First-principles data

| Compound | Space group | System | Method | Remark | Theoretical band gap [eV] | observed |
|---|---|---|---|---|---|---|
| Nb2VCN2(001) slab | I4/mmm | slab thickness = 13.4 Å | GGA-PBE | - | 0.00 | - |
| Al2InGaSb4 | P-42m | - | rSCAN | - | 0.60 | - |
| rock-salt SrS | Fm-3m | (001) surface, 9.0 Å film | HSE06@PBE | - | 3.61 | bulk SrS (rock salt, Fm-3m): band gap 4.3 eV (indirect) |
| rock-salt HfC(001) slab | - | slab thickness = 13.9 Å | GGA-PBEsol | - | 0.00 | - |
| orthorhombic GeS | Pnma | 2D sheet, 1-layer-thick film | GLLB-SC | - | 2.77 | GeS (Pnma): band gap 1.6 eV (nanostructure, 60 layers, absorption edge) |
| ZrGeO4(001) slab | I4_1/a | slab thickness = 7.9 Å | GGA-PBEsol | - | 3.94 | - |
| Al2Cu | - | (110) surface slab, around 8 angstroms thick, outermost aluminum swapped out for ruthenium | GGA-PBEsol | - | 0.00 | - |
| YSc3In2P2N4 | C2/m | - | DFT-LDA | - | 0.00 | - |
| Pb3Sn2SeTe4(100) slab | I4mm | slab thickness = 6.7 Å | GGA-PBE | doubtful: the gap is so narrow that the bands may be crossed or inverted | 0.09 | - |
| rock-salt LiCl | Fm-3m | - | GW (G0W0 from PBE) | - | 8.76 | optical gap 8.6 eV (lowest absorption peak) |
| MgCdHgZnTe4 | C2 | - | GLLB-SC | - | 1.40 | - |
| Ga4TeSe2S | Cm | - | PBE0@PBE | - | 2.17 | - |